Computed values

AgMnCl3 (C2/m) / r²SCAN+U+rVV10 / maximum on-site magnetic moment: 4.50 μ_B / saturation magnetic polarisation Js: 0.00 T / lowest energy among non-FM spin configurations, referenced to FM: -13 meV per magnetic atom
cubic perovskite SrFeO3 / r²SCAN+U / maximum on-site magnetic moment: 3.50 μ_B / absolute value of the spin polarization at EF: 97 %; vs measured: ordered moment 2.7 μB (cubic perovskite, for Fe, 77 K, stoichiometric, helical order)
Mn3SeS2 (Cmc21) / DFT (r2SCAN) / maximum on-site magnetic moment: 4.16 μ_B / saturation magnetic polarisation Js: 0.00 T / lowest energy among non-FM spin configurations, referenced to FM: -156 meV per magnetic atom
Li3U2Sb3 (P63/mcm) / DFT (PBE) / maximum on-site magnetic moment: 2.40 μ_B / saturation magnetic polarisation Js: 0.32 T / absolute value of the spin polarization at EF: 80 % / lowest energy among non-FM spin configurations, referenced to FM: 34 meV per magnetic atom
Mn2Co4GeSi (R-3m) / DFT (r2SCAN) / maximum on-site magnetic moment: 3.11 μ_B / saturation magnetic polarisation Js: 1.30 T / absolute value of the spin polarization at EF: 97 % / lowest energy among non-FM spin configurations, referenced to FM: 167 meV per magnetic atom
monoclinic MnFeO3 (C2) / r²SCAN+U / maximum on-site magnetic moment: 3.90 μ_B / saturation magnetic polarisation Js: 0.00 T / lowest energy among non-FM spin configurations, referenced to FM: -135 meV per magnetic atom
NbVCN (P-3m1) / DFT (r2SCAN) / maximum on-site magnetic moment: 1.27 μ_B / saturation magnetic polarisation Js: 0.00 T / absolute value of the spin polarization at EF: 0.0 % / lowest energy among non-FM spin configurations, referenced to FM: -23 meV per magnetic atom
tetragonal Rb3Mn4F12 (P4/mmm) / DFT (r2SCAN) (remark: the magnetic order is undecided) / maximum on-site magnetic moment: 4.14 μ_B / saturation magnetic polarisation Js: 0.00 T / absolute value of the spin polarization at EF: 0.0 % / lowest energy among non-FM spin configurations, referenced to FM: -3 meV per magnetic atom
Ti2Fe3Ni (P63/mmc) / DFT (r2SCAN) / maximum on-site magnetic moment: 2.47 μ_B / saturation magnetic polarisation Js: 0.74 T / absolute value of the spin polarization at EF: 48 %
C14 HfFe2 (P63/mmc) / DFT (r2SCAN) / maximum on-site magnetic moment: 2.56 μ_B / saturation magnetic polarisation Js: 0.98 T / absolute value of the spin polarization at EF: 15 % / lowest energy among non-FM spin configurations, referenced to FM: 141 meV per magnetic atom; vs measured: HfFe2 (Fd-3m): net moment 1.12 μB/atom (at 4.2 K)
orthorhombic GdIr (Cmcm) / DFT (r2SCAN) / maximum on-site magnetic moment: 7.06 μ_B / saturation magnetic polarisation Js: 0.00 T / absolute value of the spin polarization at EF: 0.0 % / lowest energy among non-FM spin configurations, referenced to FM: -2.7 meV per magnetic atom
orthorhombic ThMnSi2 (Cmcm) / DFT (r2SCAN) / maximum on-site magnetic moment: 3.27 μ_B / saturation magnetic polarisation Js: 0.00 T / absolute value of the spin polarization at EF: 0.0 % / lowest energy among non-FM spin configurations, referenced to FM: -13.6 meV per magnetic atom